Stillinger-Weber (force field) gives ordered Cd$_{0.5}$Zn$_{0.5}$S$_{0.75}$Te$_{0.25}$ (space group R3m) (-3% (0001) biaxial strain, out-of-plane dimension fixed) a strain energy per atom of 32.94 meV per atom and a ⟨σ$_{∥}$⟩ (tension positive) of -7.869 GPa.

r2SCAN gives Hg$_{3}$Pb$_{3}$Se$_{5}$Te (space group P3m1) an average volume per atom of 35.4 Å³ per atom.

MS-PBEl gives Zr2AuCu (space group Cmmm) an electronic density of states near the Fermi level (within about 0.2 eV) of 0.994 states/eV per atom and an avg. Fermi velocity v$_{F}$ of 4.806 10⁵ m/s.

PET-OMAD-S (machine-learned potential) gives BeLi$_{2}$SiSe$_{4}$ (space group I$\bar{4}$) an average volume per atom of 20.7 Å³ per atom.

PBEsol+DMFT gives IrV$_{3}$GeSi$_{3}$ (space group R3) a maximum long-time d-shell magnetic moment in the paramagnetic phase of 0.283 μB, a largest instantaneous d-shell magnetic moment of 1.885 μB and a quasiparticle mass enhancement of 1.274.

HSE06 gives GaAlN2 (space group Cm) (+1.5% uniaxial strain along [100]) a calculated band-gap energy of 4.19 eV.

PBEsol gives GeC (space group P4$_{2}$/mnm) an average volume per atom of 12.5 Å³ per atom.

PBEsol gives MgNa$_{2}$SiS$_{4}$ (space group I$\bar{4}$2m) a static dielectric constant of 11.8.

SevenNet-l3i5+D3(BJ) (machine-learned potential) gives B$_{2}$PSb (space group R3m) (uniaxial [11$\bar{2}$0] strain of -1%) an average volume per atom of 14.2 Å³ per atom.

MS-B86bl predicts that MgRbSb (space group P4/nmm) has an average volume per atom of 35.9 Å³ per atom.

SevenNet-l3i5+D3(BJ) (machine-learned potential) gives ordered BeS$_{0.2}$Se$_{0.8}$ (space group R3m) an average volume per atom of 16.2 Å³ per atom.

r2SCAN gives ordered MgS$_{0.5}$Se$_{0.5}$ (space group P$\bar{4}$m2) an enthalpy of formation of -1.15 eV atom⁻¹.

r2SCAN+D3(BJ) gives SeAs2O6F2 (space group P-3) a hole effective mass m$_{h}$* harmonically averaged over directions of 3.214 m_0 and a largest normal-mode wavenumber at the simulation cell's Brillouin-zone center of 863.7 cm-1.

HSE06 predicts that Nb5Cu (space group P4/mmm) has a bulk modulus B of 174 GPa.

optB86b-vdW predicts that MoW$_{2}$TaP$_{4}$ (space group P3m1) has an average volume per atom of 14.8 Å³ per atom.

LDA gives AuSb (space group P63/mmc) an enthalpy of formation of -0.06 eV atom⁻¹.

PBEsol predicts that Ba4PBiO (space group I4mm) has a frequency of the lowest Γ-point optical mode (negative values denote imaginary frequencies) of 26.93 cm-1.

r2SCAN+SOC predicts that WTi$_{3}$ (space group Pm$\bar{3}$n) has an electronic density of states near the Fermi level (within about 0.2 eV) of 1.951 states/eV per atom.

WC gives BeMg$_{3}$S$_{4}$ (space group R$\bar{3}$m) (remark: doubtful) a hole effective mass m$_{h}$* harmonically averaged over directions of 0.550 m_0.

HISS+SOC gives Rb5AgC2O6F2 (space group Pm) a calculated minimum vertical band gap of 4.802 eV.

OFR2 predicts that SnIr (space group Cmcm) has an average volume per atom of 19.2 Å³ per atom. Experiment gives SnIr (P63/mmc) a volume of 19.05 Å³/atom (diffraction).

r2SCAN predicts that GaPt$_{2}$Mg$_{2}$ (space group C2/m) has a calculated band-gap energy of 0.00 eV.

PBEsol predicts that AlGa$_{2}$P$_{2}$As (space group Imm2) has a calculated minimum vertical band gap of 1.656 eV.

HSE06 gives PdTeO$_{3}$ (space group P2$_{1}$/m) (+1% (001) biaxial strain, out-of-plane dimension fixed) a calculated minimum vertical band gap of 2.536 eV.